[TM] ordered HgSe0.75S0.25 (space group P-43m): V/N = 28.4 Å^3/atom
[r2SCAN meta-GGA] YAuGe (space group P6_3mc): V/N = 20.9 Å^3/atom [lab value: volume = 20.52 Å³/atom (diffraction)]
[r2SCAN meta-GGA] Pt2CuGa2 (space group P-3m1): V/N = 15.8 Å^3/atom
[r2SCAN+D3(BJ)-ATM] ordered Hf0.5Zr0.5SeTe (space group Cm): V/N = 28.4 Å^3/atom
[r2SCAN meta-GGA] ordered Mg0.4Zn0.6S (space group Imm2): V/N = 20.8 Å^3/atom
[HSE06 hybrid DFT] elemental gallium (Ga) (space group Cmcm), at 6 GPa: V/N = 17.0 Å^3/atom [lab value: Ga (Cmcm) at ambient pressure: volume = 18.68 Å³/atom (257 K, diffraction)]
[HSE06 hybrid DFT] In3SbSeS (space group Cmcm): V/N = 25.3 Å^3/atom
[PET-OMat-S (machine-learned potential)] TiHf2Ga (space group P4/mmm): V/N = 18.8 Å^3/atom
[GGA-PBEsol] ordered LiMg0.5Zn0.5As (space group P-4m2): V/N = 18.3 Å^3/atom
[r2SCAN meta-GGA] ScAgF4 (space group P4/mmm): V/N = 12.6 Å^3/atom
[SevenNet-0 (machine-learned potential)] ordered Mg0.4Zn0.6S0.2Se0.8 (space group R3m): V/N = 24.2 Å^3/atom
[GGA-PBEsol] SrTa2Si2C (space group P4/mmm): V/N = 17.5 Å^3/atom
[rMS-RPBEl] WTiSi2 (space group Imm2): V/N = 14.6 Å^3/atom
[BLYP] wurtzite zinc(II) selenide (space group P6_3mc): V/N = 25.1 Å^3/atom [lab value: volume = 22.39 Å³/atom (diffraction)]
[r2SCAN+rVV10+SOC] Sn3TeS3Se2 (space group P3m1): V/N = 25.6 Å^3/atom
[GGA-PBEsol] HfAgNiCu (space group Pmmm): V/N = 14.7 Å^3/atom